DFT results

Q: What does PBEsol give for spinel CdAl2O4 (remark: without LO-TO splitting)?
A: The highest zone-center phonon frequency is 762 cm⁻¹.

Q: What does rigid-ion Morse (force field) give for zirconium titanium oxide (ZrTi3O8) in C222?
A: The volume is 12 Å³ per atom.

Q: What does r2SCAN+rVV10 give for GaAl2AsP2 in P3m1?
A: The volume is 21 Å³ per atom.

Q: What does WC give for Pt2Ga3 intermetallic in P-3m1?
A: The density of states within about 0.2 eV of the Fermi level is 0.228 states/eV per atom.

As measured, Li (phase not stated) has an electron–phonon coupling constant of 0.25 (point-contact (transport-like) lambda, free-electron model, point-contact spectroscopy).
Q: What does r2SCAN give for bcc Li?
A: The electron-phonon coupling constant λ is 0.431 and the electrons' mean free path at 300 K is 12.92 nm.

Q: What does PBE give for TaSiC2 in P-4m2?
A: The formation energy is 0.2 eV per atom.

Q: What does r2SCAN give for TaAl in P4/mmm?
A: The volume is 17 Å³ per atom.

Task: estimate the PBEsol result for BV2 in P-3m1 (constrained to the CV2 lattice).
Answer: density of states within about 0.2 eV of the Fermi level 0.675 states/eV per atom, mean Fermi velocity 3.412 10⁵ m/s, Drude plasma energy (mean over directions) 4.694 eV, Drude plasma energy (in the basal plane) 5.205 eV, Drude plasma energy (along c) 3.454 eV and resistivity times mean free path, ρλ (mean over directions) 8.592 10⁻¹⁶ Ω m²

Q: What does PBEsol on HSE06 bands + spin-orbit coupling give for GaAlPSb in Pmm2 (-2.4% strain applied along the [010] axis) (remark: doubtful)?
A: The hole mobility at 300 K (across the stress, on average) is 392.6 cm²/(V s).

Task: estimate the LDA result for B2 CoAl in Pm-3m (+1.6% biaxial strain in the (001) plane).
Answer: density of states within about 0.2 eV of the Fermi level 0.470 states/eV per atom, mean Fermi velocity 3.121 10⁵ m/s, Drude plasma energy (mean over directions) 4.080 eV, Drude plasma energy (in the basal plane) 4.153 eV, Drude plasma energy (along c) 3.928 eV and resistivity times mean free path, ρλ (mean over directions) 15.98 10⁻¹⁶ Ω m²

Q: What does LDA give for bcc Rb (biaxially strained by -0.8% in the (001) plane) (remark: doubtful: the k-mesh, or the interpolation on it, may be too coarse)?
A: The energy relative to the unstrained cell is -0.423 meV/atom and the mean in-plane stress, positive in tension is 0.044 GPa.

In experiments on SrHgO2 (P3221), the volume is 20.14 Å³/atom (diffraction).
Task: estimate the PBEsol result for strontium mercury oxide (SrHgO2) in R-3m.
Answer: volume 20 Å³ per atom

As measured, ZnS (F-43m) has a Young's modulus of 74 GPa (polycrystal, CVD, treated at high temperature and pressure). As measured, unstrained ZnS (F-43m) has a Poisson's ratio of 0.32 (polycrystal, 293 K, multispectral grade). As measured, unstrained ZnS (sphalerite, F-43m) has a longitudinal speed of sound of 5.31 km/s (mean value for mineral). As measured, unstrained ZnS (β, F-43m) has a shear modulus of 31.2 GPa.
Task: estimate the PBEsol result for zinc-blende ZnS in F-43m (-3% biaxial strain in the (001) plane).
Answer: shear modulus (Hill average) 33.58 GPa, Young's modulus (Hill average) 89.50 GPa, energy relative to the unstrained cell 11.81 meV/atom, Poisson's ratio (Hill average) 0.333 and longitudinal speed of sound in a polycrystal 5.558 km/s

Task: estimate the PBEsol result for C3Si5 in P-4m2.
Answer: density of states within about 0.2 eV of the Fermi level 0.205 states/eV per atom

Task: estimate the PW91 result for sodium bismuth selenide (NaBiSe2) in R-3m (constrained to the NaInSe2 lattice).
Answer: mean electron effective mass 0.17 electron masses

Q: What does PBEsol give for VNbCN in R3m?
A: The formation energy is -0.9 eV per atom.

In experiments on ZnO (F-43m), the band gap is 3.27 eV (zinc blende).
Q: What does HSE06 give for zinc oxide (ZnO) in F-43m?
A: The theoretical band gap is 2.4 eV.

Q: What does PBEsol give for hafnium molybdenum carbide (HfMoC) in R3m?
A: The density is 11.41 g/cm³, the mean distance to the nearest neighbour is 2.150 Å, the lattice constant a is 3.143 Å, the lattice constant c is 14.62 Å and the mean distance from the Mo site to its 3 nearest neighbours is 2.100 Å.

Q: What does vdW-DF-cx give for 3R-CuInO2?
A: The theoretical band gap is 0.2 eV.

Task: estimate the WC result for Li2AuSn in F-43m (on the lattice of Li2CuSn).
Answer: density of states within about 0.2 eV of the Fermi level 0.227 states/eV per atom and mean Fermi velocity 11.24 10⁵ m/s

Q: What does PBE give for titanium niobium hydride (Ti3NbH8) in Pm-3m (remark: doubtful: it includes the strain energy of another functional's geometry)?
A: The formation energy is -0.4 eV per atom.

Task: estimate the rev-vdW-DF2 result for sodium telluride (Na2Te) in Fm-3m (+1.6% uniaxial deformation along [110], cell otherwise fixed).
Answer: energy relative to the unstrained cell 0.462 meV/atom and uniaxial stress, positive in tension 0.567 GPa

In the lab, Rb2Se (Fm-3m) at ambient pressure shows a volume of 42.97 Å³/atom (diffraction).
Task: estimate the PET-OMat-S (machine-learned potential) result for cubic Rb2Se (P = 2 GPa).
Answer: volume 40 Å³ per atom

As measured, KTaO3 (Pm-3m) has a band gap of 3.6 eV (n-type).
Task: estimate the GW (G0W0 from PBE) result for cubic KTaO3 (+2.4% biaxial strain parallel to (001), zero out-of-plane strain).
Answer: theoretical band gap 3.2 eV